{"compound": "Ca2H3AsO6", "space_group": "P-62m", "method": "PBEsol+D3(BJ)-ATM", "calculated lowest direct bandgap [eV]": 1.088}
{"compound": "SnSSe", "space_group": "P2/m", "system": "under uniaxial strain of +3% in the [001] direction", "method": "B3PW91", "calculated lowest direct bandgap [eV]": 1.908}
{"compound": "GeBiSbTe4", "system": "atomically thin sheet, isotropic in-plane strain of -2%", "method": "HSE06 hybrid DFT", "calculated lowest direct bandgap [eV]": 0.906}
{"compound": "Li3As", "space_group": "P6/mmm", "method": "GW (G0W0@PBE)", "calculated lowest direct bandgap [eV]": 2.178}
{"compound": "sodium monoxide (Na2O)", "space_group": "Pn-3m", "method": "GW (G0W0@PBE)", "calculated lowest direct bandgap [eV]": 1.332}
{"compound": "indium gallium aluminum arsenide (InGaAl4As6)", "space_group": "C222", "method": "r2SCAN+D4", "calculated lowest direct bandgap [eV]": 1.767}
{"compound": "Ga3PSb2", "space_group": "P3m1", "system": "at 3 GPa", "method": "PBEsol0", "remark": "doubtful: the step to a band edge, which was taken from another method's bands, may not hold here", "calculated lowest direct bandgap [eV]": 0.273}
{"compound": "lead zirconate titanate 50/50 (Pb2ZrTiO6)", "space_group": "P4/mmm", "method": "HSE06 hybrid DFT", "calculated lowest direct bandgap [eV]": 3.579}
{"compound": "ordered Hf0.5Zr0.5O2", "space_group": "P-4m2", "system": "under uniaxial strain of +3.6% in the [001] direction", "method": "SCAN", "calculated lowest direct bandgap [eV]": 5.039}
{"compound": "lithium gold iodide (LiAuI4)", "space_group": "P2_1/c", "system": "ε_biax = +0.5% in the (001) plane", "method": "HSE06@PBE", "calculated lowest direct bandgap [eV]": 1.147}
{"compound": "In4Sb3P", "space_group": "P-43m", "system": "on the lattice of In4As3P", "method": "PBEsol+SOC", "remark": "doubtful: the gap is so narrow that the bands may be crossed or inverted", "calculated lowest direct bandgap [eV]": 0.201}
{"compound": "InAuP2O6", "space_group": "C2", "system": "in the unit cell of InAgP2O6", "method": "PBE+D3(BJ)", "calculated lowest direct bandgap [eV]": 0.590}
{"compound": "HfC", "space_group": "P63mc", "system": "-1.5% biaxial strain in the (0001) plane", "method": "PBE0@PBE", "calculated lowest direct bandgap [eV]": 2.190}
{"compound": "ordered In0.2Al0.8N", "space_group": "R3m", "method": "DFT (PBE)", "calculated lowest direct bandgap [eV]": 1.267, "expt.": "In0.2Al0.8N (alloy, P63mc): band gap = 4.44 eV (film, in the basal plane, 300 K, spectroscopic ellipsometry)"}
{"compound": "HfTi3N4Cl4", "space_group": "Cmm2", "method": "r2SCAN meta-GGA", "calculated lowest direct bandgap [eV]": 1.156}
{"compound": "yttrium scandium indium nitride (YSc4InN6)", "space_group": "C2", "method": "DFT (PBE)", "calculated lowest direct bandgap [eV]": 1.471}
{"compound": "gallium aluminum phosphide (Ga2AlP3)", "space_group": "I-4m2", "system": "ε_biax = -2.4% in the (001) plane", "method": "GW (G0W0@PBEsol)", "calculated lowest direct bandgap [eV]": 2.583}
{"compound": "MoTe2", "system": "sheet", "method": "HSE06 hybrid DFT", "calculated lowest direct bandgap [eV]": 1.531}
{"compound": "Al4TeSeS2", "space_group": "P3m1", "system": "+0.5% biaxial strain in the (0001) plane", "method": "PBE+D3(BJ)", "calculated lowest direct bandgap [eV]": 1.227}
{"compound": "cadmium mercury sulfide (CdHg5S6)", "space_group": "Pm", "method": "HSE03", "calculated lowest direct bandgap [eV]": 0.402}
{"compound": "yttrium scandium gallium nitride (YSc2Ga2N5)", "space_group": "R-3m", "system": "in the unit cell of YSc2In2N5", "method": "DFT (PBEsol)", "calculated lowest direct bandgap [eV]": 1.603}
{"compound": "calcite lutetium orthoborate", "space_group": "R-3c", "system": "ε_biax = +1% in the (0001) plane", "method": "r2SCAN+D3(BJ)", "calculated lowest direct bandgap [eV]": 5.997}
{"compound": "Sr2GaTaO6", "space_group": "Fm-3m", "system": "+2% biaxial strain in the (110) plane", "method": "HSE06@PBE", "calculated lowest direct bandgap [eV]": 5.662}
{"compound": "wolframite indium orthotantalate", "space_group": "P2/c", "method": "DFT (PBE)", "calculated lowest direct bandgap [eV]": 3.695}